DFT results

[hybrid DFT (HSE06)] xenotime YPO4 [I41/amd]: volume = 12.0 Å³ per atom [observed: volume 11.87 Å³/atom (diffraction)]
[PBE+D3] W5B21 [P6_3/m, No. 176]: volume = 8.4 Å³ per atom
[HSEsol] AlB2-type LuB2: volume = 11.0 Å³ per atom [observed: volume 11.26 Å³/atom (diffraction)]
[LAK] Ni3TeO6 [R3, No. 146]: volume = 10.7 Å³ per atom [observed: volume 10.34 Å³/atom (diffraction)]
[vdW-DF2] Be2C [Fm-3m]: volume = 6.8 Å³ per atom [observed: volume 6.77 Å³/atom (diffraction)]
[PET-MAD (a learned potential that was trained on r2SCAN), at its own relaxed structure and not DFT's] ScCu2 [I4/mmm, No. 139]: volume = 14.9 Å³ per atom
[optB86b-vdW] rock-salt NaBr: volume = 26.3 Å³ per atom [observed: volume 26.64 Å³/atom (diffraction)]
[SCAN] xenotime YbPO4: volume = 11.4 Å³ per atom [observed: volume 11.52 Å³/atom (diffraction)]
[rev-vdW-DF2] OsO4 [C2/c, No. 15]: volume = 16.2 Å³ per atom [observed: OsO4 (C2): volume 16.43 Å³/atom (diffraction)]
[MACE-MPA-0 (a learned potential that was trained on PBE), at its own relaxed structure and not DFT's] CeB4 [P4/mbm]: volume = 10.5 Å³ per atom [observed: volume 10.64 Å³/atom (diffraction)]
[MACE-MPA-0 (a learned potential that was trained on PBE), at its own relaxed structure and not DFT's] FeGa3 [P4_2/mnm, No. 136]: volume = 15.8 Å³ per atom [observed: volume 16.12 Å³/atom (diffraction)]
[DFT (r2SCAN)] DyCuGe [P6_3mc, No. 186]: volume = 18.7 Å³ per atom